At the HSE06 level, a (010)-oriented surface of Cu2ZnSiO4 in C2/m, No. 12 (t_film = 5.6 Å) shows a calculated bandgap energy of 2.8 eV.
According to HSE06, a (010)-oriented surface of LiFeAl2O6 in C2/m, No. 12 (t_film = 8.4 Å) (remark: not the ground state) has a calculated bandgap energy of 2.7 eV.
In experiments on Cu2GeS3 (Cc), the band gap is 1.59 eV (exciton photoluminescence). At the LDA level, monoclinic copper germanium sulfide in Cc, No. 9 shows a calculated bandgap energy of 0.2 eV.
According to HSE06, a (11-20)-oriented surface of InSnSb in R3m, No. 160 (t_film = 4.2 Å) has a calculated bandgap energy of 0.0 eV.
At the HSE06 level, a (11-20)-oriented film of Ru2Co2NiAl5 (approximately 8 Å thick, indexed in the ordered unit cell, with Si on the outermost Al sites) shows a calculated bandgap energy of 0.0 eV.
At the N12-SX level, BeCd4Se5 in I-4, No. 82 shows a calculated bandgap energy of 2.0 eV.
At the PBEsol level, CdHgSSe in Cm, No. 8 shows a calculated bandgap energy of 0.0 eV.
According to HSE06, CaFeO2Br in C2/m, No. 12 has a calculated bandgap energy of 2.8 eV.
At the HISS level, HfNbCrN3 in C2/m, No. 12 (remark: not the ground state) shows a calculated bandgap energy of 0.0 eV.
According to LDA (VWN), AuInTe2 in P21, No. 4 has a calculated bandgap energy of 0.2 eV.
According to GW (G0W0 from r²SCAN), AuRhGeSe4 in Imma, No. 74 (remark: doubtful) has a calculated bandgap energy of 0.7 eV.
According to HSE06, a (001)-oriented surface of IrPtGe2 in P21/m, No. 11 (t_film = 6.2 Å) has a calculated bandgap energy of 0.0 eV.
At the r²SCAN+SOC level, a (100)-oriented surface of CaRu2C2 in I4/mmm, No. 139 (t_film = 5.7 Å) shows a calculated bandgap energy of 0.0 eV.
At the HSE06 level, a (11-20)-oriented surface of Mg2SeTe in R3m, No. 160 (t_film = 6.6 Å) shows a calculated bandgap energy of 3.2 eV.
According to PBEsol, Zr6CN2 in P-31m, No. 162 has a calculated bandgap energy of 0.0 eV.
According to HSE06, PtAg8 in I4/mmm, No. 139 has a calculated bandgap energy of 0.0 eV.
According to HSE06, a (010)-oriented surface of IrGaAl4 in I41/amd, No. 141 (t_film = 4.2 Å) has a calculated bandgap energy of 0.0 eV.
At the HSE06 level, a (010)-oriented surface of IrAsTe in Pca21, No. 29 (t_film = 18.5 Å) shows a calculated bandgap energy of 1.1 eV.
At the HSE06 level, a (11-20)-oriented surface of BeCd2ZnS4 in R3m, No. 160 (t_film = 7.7 Å) shows a calculated bandgap energy of 3.1 eV.
At the HSE06 level, a (100)-oriented surface of BPSe4 in I-4, No. 82 (t_film = 11.2 Å) shows a calculated bandgap energy of 2.1 eV.
At the r2SCAN level, a (11-20)-oriented surface of TaNbC in P3m1, No. 156 (t_film = 6.2 Å) shows a calculated bandgap energy of 0.0 eV.
According to r2SCAN, a (001)-oriented surface of Fe2Co3Pt4 in C2/m, No. 12 (t_film = 22.5 Å) has a calculated bandgap energy of 0.0 eV.
According to BEEF-vdW, MgPd5Zn2 in I4/mmm, No. 139 has a calculated bandgap energy of 0.0 eV.
At the HSE12 level, a 2D sheet of YAsS4 in P-1, No. 2 (layer count 2) shows a calculated bandgap energy of 3.0 eV.